Calculated properties

At the MACE-MPA-0 (machine-learned potential) level, La2MoN2O2 (space group P-6m2, hexagonal) shows a volume of 16.3 Å³ per atom.

At the PET-OMAD-S+D3(BJ) (machine-learned potential) level, LaYGeI2 (space group R3m) (+2% biaxial strain in the (0001) plane) shows a volume of 32.1 Å³ per atom.

At the PBE+D3(BJ) level, Bi3Sb3Se4Te5 (space group Cm) shows a volume of 30.3 Å³ per atom.

At the MACE-MPA-0 (machine-learned potential) level, PbCdSSe (space group R3m, rhombohedral) (+2% uniaxial strain along [0001]) shows a volume of 25.4 Å³ per atom.

According to PBE, CoPd (space group P3m1) has a volume of 13.4 Å³ per atom.

According to GFN1-xTB (tight binding), B2NP (space group P-4m2, tetragonal) (Pm order with 67% unlike pairs) has a volume of 8.9 Å³ per atom.

At the PBE level, AgNiAsCl (space group R3m, rhombohedral) shows a volume of 18.7 Å³ per atom.

At the PBEsol level, Sr2TiSnO6 (space group I4/m) (+0.8% uniaxial strain along [001]) shows a volume of 12.6 Å³ per atom.

At the PET-OMAD-S+D3(BJ) (machine-learned potential) level, SnSi4C5 (space group R3m) (+1.2% biaxial strain in the (11-20) plane) shows a volume of 11.4 Å³ per atom.

According to PBE, ordered InSb0.2As0.8 (space group Cm, monoclinic) has a volume of 30.9 Å³ per atom.

According to PET-OMAD-S (machine-learned potential), GaBP2 (space group R3m, rhombohedral) has a volume of 15.5 Å³ per atom.

According to PBEsol, HfMn (space group Pm-3m) has a volume of 15.4 Å³ per atom.

At the PBEsol level, Al3Mn (space group Pm-3m, cubic) shows a volume of 13.9 Å³ per atom.

According to r2SCAN, CsCl-type HfRu has a volume of 16.8 Å³ per atom. Experimentally, it has a volume of 16.77 Å³/atom (diffraction).

At the MACE-MPA-0 (machine-learned potential) level, Pb2Si3C3Sn2 (space group R3m, rhombohedral) shows a volume of 18.9 Å³ per atom.

At the PET-MAD-S 1.6 (machine-learned potential) level, V2O5 (space group Cmmm, orthorhombic) shows a volume of 11.3 Å³ per atom. In the lab, V2O5 (Pmmn) shows a volume of 12.65 Å³/atom (diffraction).

According to PET-OMat-S (machine-learned potential), Al5NP3As (space group Imm2, orthorhombic) has a volume of 18.7 Å³ per atom.

At the PET-MAD-S 1.6 (machine-learned potential) level, ordered In0.2Ga0.4Al0.4Sb (space group R3m, rhombohedral) shows a volume of 30.3 Å³ per atom.

According to MACE-MPA-0 (machine-learned potential), Ni3Sb (space group Pm-3m, cubic) has a volume of 12.9 Å³ per atom. When Ni3Sb (Pmmn) is measured, the volume is 13.02 Å³/atom (diffraction).

According to PBE, ordered W0.5Mo0.5N (space group Pmm2, orthorhombic) has a volume of 10.3 Å³ per atom.

According to MS2, NbWO4 (space group I-4m2, tetragonal) has a volume of 11.3 Å³ per atom.

According to LDA, Sb2Te3 (space group Pnma) has a volume of 32.0 Å³ per atom. In experiments on Sb2Te3 (R-3m), the volume is 31.24 Å³/atom (diffraction).

According to PBE, rutile-type ZrO2 has a volume of 13.0 Å³ per atom. When ZrO2 (P21/c) is measured, the volume is 11.70 Å³/atom (diffraction).

At the PET-OMat-S (machine-learned potential) level, ordered Ta0.6Nb0.4C (space group C2/m, monoclinic) (+1.2% biaxial strain in the (010) plane) shows a volume of 11.5 Å³ per atom.

At the SevenNet-0 (machine-learned potential) level, cubic BaF2 shows a volume of 20.6 Å³ per atom. As measured, BaF2 (Fm-3m) has a volume of 19.86 Å³/atom (diffraction).

According to SevenNet-0+D3(BJ) (machine-learned potential), orthorhombic MgSiN2 (space group Pna21) (-1% biaxial strain in the (100) plane) has a volume of 10.5 Å³ per atom.

According to revPBE+D3(BJ), Ge3N4 (space group I-43d, cubic) has a volume of 11.5 Å³ per atom.

At the r²SCAN+rVV10+SOC level, t-Te (at 8 GPa) shows a volume of 28.6 Å³ per atom. Measurements on Te (P3221) at ambient pressure find a volume of 33.77 Å³/atom (diffraction).

At the PET-OMAD-S (machine-learned potential) level, Sn3GeO8 (space group Cmmm) (+2% uniaxial strain along [010]) shows a volume of 11.6 Å³ per atom.

At the r²SCAN+rVV10 level, AuGaNI (space group R3m) shows a volume of 21.1 Å³ per atom.

At the PBE+U level, Cu2O (space group Pn-3m, cubic) shows a volume of 13.9 Å³ per atom. When it is measured, the volume is 12.97 Å³/atom (diffraction).

At the PBEsol level, 2H-BaMnO3 (space group P6_3/mmc, hexagonal) (remark: not the ground state) shows a volume of 13.5 Å³ per atom. Measurements on it find a volume of 13.54 Å³/atom (diffraction).